Simulation summary

formula, symmetry, system, measured, theory, remark, calculated band gap [eV]
AuCuNiSn, Pmm2, -, -, PBE, -, 0.0
monoclinic gallium aluminum nitride (Ga₂AlN₃), "Cm, No. 8", -, "Ga2AlN3 (alloy, P63mc): band gap = 4.09 eV (film, photoluminescence peak)", PBE, -, 2.4
In5P4As, I-4m2, -1.5% biaxial strain in the (001) plane, -, PBE+D4, -, 0.3
monoclinic Y₄As₃F₃, "P2/m, No. 10", -, -, PBE, doubtful: the gap is so narrow that the bands may be crossed or inverted, 0.1
rhombohedral indium aluminum sulfide (InAlS₃), "R3̄c, No. 167", -, -, LDA, -, 1.2
rhombohedral Al4C3, R-3m, -1.5% biaxial strain in the (0001) plane, unstrained Al4C3 (R-3m): band gap = 3.0 eV (approximate value), PBE, -, 1.3
gallium(III) nitride, -, "biaxial ε_∥ = +1%, (0001) plane", "unstrained GaN (2H, P63mc): band gap = 3.39 eV (300 K)", HSE06@PBE, -, 3.1
rhombohedral copper chromium disulfide, "R3m, No. 160", "biaxial ε_∥ = +3%, (0001) plane", "CuCrS2 (R3m): band gap = 0.83 eV (nanostructure, UV-vis-NIR absorption)", r2SCAN, -, 0.4